C7H6Cl4N2O2 [Cc, no. 9] by DFT (LDA) -> volume 12.0 Å³/atom; vs measured: volume 13.28 Å³/atom (295 K, diffraction)
layered perovskite F4MnRb2 by DFT (r2SCAN) -> volume 17.7 Å³/atom